(110)-oriented B2PAs surface in I-42d, tetragonal, 11.5 Å film | HSE | calculated energy gap 0.9 eV
(110)-oriented gadolinium orthoniobate surface in C2/c, monoclinic, 14.4 Å film | r²SCAN | calculated energy gap 3.9 eV [lab value: GdNbO4 (C2/c): optical gap 4.93 eV (from a fit that allows for excitons, at an unstated temperature, by diffuse reflectance, on a powder)]
SrMgAu5 in I-4m2, (100) surface, 7.1 Å film | r²SCAN+SOC | calculated energy gap 0.0 eV
Pt2NiAg in P4/mmm, tetragonal | PBEsol+DMFT | calculated energy gap 0.0 eV
MnAsSe4 in C2/m, monoclinic, free-standing 2D crystal, 2 layers | DFT-LDA | calculated energy gap 0.0 eV
MgZn2HgSTe3 in Amm2 | AM05 (remark: doubtful: the gap is so narrow that the bands may be crossed or inverted) | calculated energy gap 0.1 eV
In3GaPAs3 in Cm, (010) surface, 4.2 Å film | HSEsol | calculated energy gap 2.3 eV
(100)-oriented LaBi3 surface in I4/mmm, tetragonal, 7.1 Å film | HSE | calculated energy gap 0.0 eV
(100)-oriented Sr2SnS3 surface in C2/c, monoclinic, 12.6 Å film | HSE | calculated energy gap 1.8 eV
(001)-oriented YRe4Si2 surface in P42/mnm, tetragonal, 4.1 Å film | HSE | calculated energy gap 0.0 eV
La4CuPdSn8 in Cm, monoclinic | r²SCAN | calculated energy gap 0.0 eV
RhCoP in P4/nmm, (100) surface, 14.0 Å film | HSE | calculated energy gap 0.0 eV
melilite-type Be2Pr2GeO7 | TM (remark: not the ground state; doubtful: the gap is so narrow that the bands may be crossed or inverted) | calculated energy gap 0.1 eV
MgCd4S3Te2 in Cm, monoclinic | GGA-PBEsol (remark: doubtful: the gap is so narrow that the bands may be crossed or inverted) | calculated energy gap 0.1 eV
(11-20)-oriented CoCu surface in R-3m, rhombohedral, 7.4 Å film | HSE | calculated energy gap 0.0 eV
phosphonium bromide in P4/nmm, tetragonal, free-standing 2D crystal, 3 layers | TASK | calculated energy gap 4.9 eV
PdNi2P, film with its surfaces parallel to the (010) planes, about 8 Å thick (on the ordered crystal's own axes), with Rh for the outermost Pd | r²SCAN | calculated energy gap 0.0 eV
(11-20)-oriented SrMgAu2Ge2 surface in P-3m1, trigonal, 6.6 Å film | TM | calculated energy gap 0.0 eV
(110)-oriented HfTiMoNi surface in F-43m, cubic, 4.4 Å film | HSE | calculated energy gap 0.0 eV
MgLaPd2Ge2, film with its surfaces parallel to the (10-10) planes, about 8 Å thick (on the ordered crystal's own axes), with Ni for the outermost Pd | PBEsol+DMFT | calculated energy gap 0.0 eV
(100)-oriented HfTi2Si2 surface in P4/mbm, tetragonal, 3.4 Å film | HSE12s | calculated energy gap 0.0 eV
Ba2LiAgHfS5 in P-1 | r²SCAN | calculated energy gap 1.0 eV
NiIn3 in P42/mnm, tetragonal | HSE | calculated energy gap 0.0 eV
Tl2ZrSe3 in P21/m | HSE | calculated energy gap 1.1 eV
tungsten(IV) oxide in Fm-3m, cubic | HSE | calculated energy gap 0.0 eV
Li2CaMgBr6 in R3, rhombohedral | GW (G₀W₀@HSE06) | calculated energy gap 7.1 eV
CrAl4, film with its surfaces parallel to the (101) planes, about 12 Å thick ({215} on the underlying tetragonal axes), with Ga for the outermost Al | GGA-PBEsol | calculated energy gap 0.0 eV
(100)-oriented CaAl2Te4 surface in I422, tetragonal, 8.0 Å film | mTASK | calculated energy gap 3.6 eV
Sc3RuAg2, (110) film, about 9 Å thick (on the ordered crystal's own axes) | HSE12 | calculated energy gap 0.0 eV
(11-20)-oriented ordered In0.2Ga0.8P surface in R3m, rhombohedral, 3.9 Å film | HSE | calculated energy gap 2.6 eV
Cd2Sn2P3Sb in C2, monoclinic | HSE | calculated energy gap 0.8 eV
Rh3Cu in P-6m2, hexagonal | r²SCAN+SOC | calculated energy gap 0.0 eV